DFT results

[DFT-PBE] wurtzite copper monoiodide, +0.8% uniaxial strain along [0001] (remark: doubtful): mean electronic relative permittivity = 6.180, long-wavelength refractive index (mean over directions) = 2.486 [measured: unstrained CuI (F-43m): electronic permittivity = 5.5 (optical dielectric constant), refractive index = 2.32 (at 632 nm)]
[GW (G0W0 from PBE)] GaAlN2 (space group P3m1): calculated smallest direct gap = 4.103 eV
[PET-OMat-S (machine-learned potential)] Ge2 Ni3 Pd1 Si2 (space group Pm), -0.5% biaxial strain in the (001) plane: energy relative to the unstrained cell = 0.421 meV/atom, mean in-plane stress, positive in tension = -0.988 GPa
[DFT-r2SCAN] Ba2 O6 Pb1 Ti1 (space group Amm2): longest distance from Ti to its first shell of neighbours = 1.931 Å
[DFT-PBE] As1 Fe2 I1 Zr2 (space group R3m), +3.6% shear strain between [1-100] and [0001]: mean distance to the nearest neighbour = 2.524 Å, shortest distance from As to its first shell of neighbours = 2.559 Å, longest distance from As to its first shell of neighbours = 2.941 Å
[SevenNet-0 (machine-learned potential)] C7 Hf2 Ta5 (space group I4/mmm), +2% uniaxial strain along [110]: volume = 11.7 Å³/atom
[DFT-PBE] Ba1 Ca1 O6 Sn2 (space group Fm-3m): density = 6.073 g/cm³, mean distance to the nearest neighbour = 2.230 Å, lattice constant a = 8.236 Å, mean distance from the Sn site to its 6 nearest neighbours = 2.059 Å
[DFT-PBEsol] Sn2Si4C5Ge (space group Pm), +1.2% uniaxial strain along [100]: calculated band gap = 0.00 eV
[DFT-PBEsol] HfZrTiN3 (space group C2/m): volume = 10.9 Å³/atom
[DFT-PBE] Pb2 S1 Se2 Sn1 (space group Immm): shear modulus (Hill average) = 29.11 GPa, Young's modulus (Hill average) = 72.76 GPa, Poisson's ratio (Hill average) = 0.250, longitudinal speed of sound in a polycrystal = 3.538 km/s, transverse speed of sound in a polycrystal = 2.043 km/s, elastic Debye temperature = 220.6 K
[SevenNet-0+D3(BJ) (machine-learned potential)] Cu2InAlO4 (space group C2/m), +1% uniaxial strain along [100]: energy relative to the unstrained cell = 1.027 meV/atom, uniaxial stress, positive in tension = 2.838 GPa
[DFT-PBEsol] C3 Ta2 W1 (space group C2/m), -1.2% uniaxial strain along [010] (remark: doubtful): energy relative to the unstrained cell = 2.286 meV/atom
[DFT-PBE] TmNi2BSi (space group Cmcm): volume = 13.5 Å³/atom
[DFT-PBEsol] C1 N1 Nb1 Ta1 (space group P3m1), -1.5% uniaxial strain along [0001]: lattice constant a = 3.257 Å, lattice constant c = 5.788 Å, density = 9.367 g/cm³, mean distance to the nearest neighbour = 2.021 Å, shortest distance from C to its first shell of neighbours = 2.017 Å, longest distance from C to its first shell of neighbours = 2.077 Å
[DFT-PBE] Al2 Cu1 Mo2 (space group I4mm): density of states within about 0.2 eV of the Fermi level = 0.659 states/eV per atom
[DFT-PBE] Tl2TaNbS5O (space group Pmmm), at 2 GPa (remark: doubtful): density of states at the Fermi level = 0.212 states/eV per atom
[DFT-r2SCAN] NaLiH2 (space group P4/mmm), -2% biaxial strain in the (001) plane: hole mass (harmonic mean over directions) = 0.702 m_e
[PET-OMat-S (machine-learned potential)] Co2 Dy1 Ge1 Sn1 (space group I4mm): bulk modulus = 108 GPa
[DFT-r2SCAN] 3C-gallium monophosphide, -1% uniaxial strain along [110]: volume = 20.1 Å³/atom [measured: unstrained GaP (F-43m): volume = 20.24 Å³/atom (diffraction)]
[MACE-MPA-0 (machine-learned potential)] C1 Cr2 N2 Ta1 (space group Amm2) (remark: without LO-TO splitting): highest zone-center phonon = 498 cm-1
[DFT-PBEsol] alpha-quartz silicon(IV) oxide (space group P3_221): elastic constant C33 = 88.63 GPa, elastic constant C44 = 52.48 GPa [measured: C33 = 105.75 GPa (quartz, trigonal, single crystal, 298 K), C44 = 57.1 GPa (quartz, single crystal, 293 K)]
[DFT-HSE06] O8 Ti3 V1 (space group Cm): largest spin moment on one atom = 0.764 μB
[revTPSS] Sn2Si5Ge (space group P3m1): density of states within about 0.2 eV of the Fermi level = 0.069 states/eV per atom
[DFT-PBE] NiAs-type titanium monoarsenide (space group P6_3/mmc), started as NiAs type: calculated band gap = 0.00 eV
[DFT-PBE] ordered Sn0.75Si0.25O2 (space group R-3), -1.5% biaxial strain in the (10-10) plane: lattice constant c = 8.782 Å, density = 6.924 g/cm³, mean distance to the nearest neighbour = 1.912 Å, shortest distance from Si to its first shell of neighbours = 1.821 Å, longest distance from Si to its first shell of neighbours = 1.858 Å, strain normal to the (10-10) plane = 1.061 %
[DFT-r2SCAN] Re1 S2 Se2 Ti1 (space group P-6m2), on the lattice of NbReS2Se2: density of states within about 0.2 eV of the Fermi level = 0.544 states/eV per atom
[DFT-PBE] Al2 Ba1 S6 Zr1 (space group I-42m): hole mass (harmonic mean over directions) = 0.385 m_e
[SevenNet-0 (machine-learned potential)] SrVBi2 (space group I4/mmm), -1% biaxial strain in the (001) plane: volume = 29.6 Å³/atom
[PBE+D3(BJ)] ReMoS4 (space group P-6m2): density of states within about 0.2 eV of the Fermi level = 0.575 states/eV per atom
[B3LYP] Cu2 In1 O4 Sc1 (space group P2/m): calculated smallest direct gap = 3.123 eV
[DFT-PBE] Al3 As2 Sb1 (space group P3m1), -4.5% biaxial strain in the (0001) plane, other dimensions held: mean distance to the nearest neighbour = 2.456 Å, shortest distance from As to its first shell of neighbours = 2.434 Å, longest distance from As to its first shell of neighbours = 2.443 Å
[DFT (LDA)] Ge3Si (space group P-6m2), -1.5% uniaxial strain along [0001]: energy relative to the unstrained cell = 2.578 meV/atom, uniaxial stress, positive in tension = -2.489 GPa